Task: estimate the LDA result for cubic manganese telluride (MnTe) (Fm-3m, no. 225) (no spin) (remark: doubtful: it includes the strain energy of another functional's geometry).
Answer: ΔE vs. FM start 1425 meV per Mn atom

Q: What does HSE06 give for monoclinic potassium iron telluride (KFeTe₂) (C2/c, no. 15) (+1.5% biaxial strain in the (010) plane)?
A: The calculated direct gap E_g,dir is 1.482 eV and the maximum atom-resolved spin moment is 3.590 μ_B.

Task: estimate the PW91 result for monoclinic TaSi₃C₂Ge₂ (Pm, no. 6) (+1.6% uniaxial strain along [100], other dimensions held).
Answer: density of states within about 0.2 eV of the Fermi energy 0.177 states/eV per atom

Task: estimate the PBE+D3(BJ) result for BiSbSe3 (R3m).
Answer: cell volume per atom 27.2 Å3/atom

Task: estimate the GW (G₀W₀@PBE) result for wurtzite ZnTe (P6₃mc, no. 186).
Answer: calculated band gap E_g 2.08 eV
Measurements on ZnTe (P63mc) find a band gap of 2.3 eV (nanostructure, micro-photoluminescence of single nanowires at room temperature).

Task: estimate the r2SCAN result for Ge3N4 (P31c) (+2% biaxial strain in the (0001) plane) (remark: doubtful).
Answer: m_h* (harmonic average over directions) 1.306 m_e

Q: What does PBEsol give for a two-dimensional structure of gallium sulfide (GaS) (+3.6% biaxial strain in its plane)?
A: The conduction band minimum below the vacuum level is 4.34 eV.

Q: What does LDA give for cubic intermetallic Zn₃Bi₂ (Pn-3m, no. 224) (on the lattice of Zn3Sb2)?
A: The density of states within about 0.2 eV of the Fermi energy is 0.171 states/eV per atom.

Q: What does PET-OMAD-S (machine-learned potential) give for a two-dimensional structure of Sb₂Se₂Te (remark: without LO-TO splitting)?
A: The highest Γ-point phonon frequency is 199 cm^-1.

Q: What does PBE give for cubic barium silver antimonide (Ba₂AgSb) (Fm-3m, no. 225) (+1.12% shear strain between [110] and [001])?
A: The strain-induced change in total energy is 0.226 meV per atom and the shear stress component is 0.177 GPa.

Q: What does WC give for TaP (P-6m2) (on the lattice of MoP)?
A: The density of states within about 0.2 eV of the Fermi energy is 0.155 states/eV per atom and the average band velocity magnitude at E_F is 4.565 10⁵ m/s.

Task: estimate the PET-OMat-S (machine-learned potential) result for trigonal lutetium indium gallium oxide (LuInGa₂O₆) (P-3m1, no. 164) (-1% biaxial strain in the (0001) plane) (remark: without LO-TO splitting).
Answer: highest Γ-point phonon frequency 656 cm^-1

Q: What does PBEsol give for monoclinic platinum nickel silicide (PtNi₃Si₄) (Pm, no. 6) (-1.5% biaxial strain in the (001) plane)?
A: The cell parameter a is 5.140 angstrom, the unit-cell parameter b is 3.355 angstrom, the lattice constant c is 5.758 angstrom, the density ρ is 8.085 g/cm³, the mean nearest-neighbour (NN) spacing is 2.291 angstrom and the shortest Pt–neighbor distance in the first coordination shell is 2.357 angstrom.

Task: estimate the PBEsol result for Sc4InN5 (R-3m).
Answer: conduction-band effective mass 0.36 m_e

Task: estimate the PET-OMat-S (machine-learned potential) result for CsCl-type ErZn (+1% uniaxial strain along [110]).
Answer: cell volume per atom 22.2 Å3/atom

Task: estimate the optB88-vdW result for monoclinic NbWS₃Te (Pm, no. 6) (+1% biaxial strain in the (001) plane) (remark: doubtful).
Answer: density of states within about 0.4 eV of the Fermi energy 0.475 states/eV per atom

Task: estimate the HSEsol result for SnSiGe2 (Pmm2) (remark: doubtful: so small a gap may close between the k-points).
Answer: calculated band gap E_g 0.03 eV

Q: What does AM05 give for GeZrO3 (Pm-3m) (on the lattice of GeTiO3)?
A: The calculated direct gap E_g,dir is 1.752 eV.

Q: What does PBE give for CrCuAl24 (C2/m)?
A: The maximum atom-resolved spin moment is 0.000 μ_B.

Task: estimate the r2SCAN result for Se (Pmc21) (at 4.5 GPa).
Answer: density of states within about 0.2 eV of the Fermi energy 0.428 states/eV per atom and average band velocity magnitude at E_F 12.52 10⁵ m/s

Q: What does PBEsol+D3 give for trigonal indium aluminum phosphide (InAl₂P₃) (P3m1, no. 156)?
A: The conduction-band effective mass is 0.33 m_e.

Q: What does PBE+D3(BJ) give for orthorhombic cadmium zinc oxide (CdZnO₂) (Pmc2₁, no. 26) (+0.75% biaxial strain in the (010) plane)?
A: The strain-induced change in total energy is 0.485 meV per atom and the direction-averaged in-plane stress σ_ip (positive for tension) is 0.814 GPa.

Task: estimate the PBE result for monoclinic SnSi₂O₆ (C2, no. 5) (+0.5% uniaxial strain along [100]).
Answer: strain-induced change in total energy -0.002 meV per atom and σ (uniaxial, tension positive) 0.205 GPa

Q: What does MACE-MPA-0 (machine-learned potential) give for orthorhombic titanium tungsten oxide (TiWO₅) (Amm2, no. 38) (+0.8% uniaxial strain along [010])?
A: The cell volume per atom is 13.6 Å3/atom.